First-principles data

Q: What does PBE give for NaAgO (space group I4/mmm) (initial space group I4/mmm)?
A: The formation energy is -0.84 eV/atom.

Task: estimate the PBEsol result for Ge2N2O (space group Cmc21) (remark: doubtful).
Answer: mean distance to the nearest neighbour 1.804 Å and mean distance from the Ge site to its 4 nearest neighbours 1.829 Å

Task: estimate the PET-OMat-S (machine-learned potential) result for Zr2HfCN2 (space group I4/mmm).
Answer: elastic constant C44 129.0 GPa

Task: estimate the PET-OMat-S (machine-learned potential) result for bcc Fe (space group Im-3m) (-2% biaxial strain in the (001) plane).
Answer: volume 11.1 Å³/atom
In the lab, unstrained Fe (Im-3m) shows a volume of 11.78 Å³/atom (diffraction).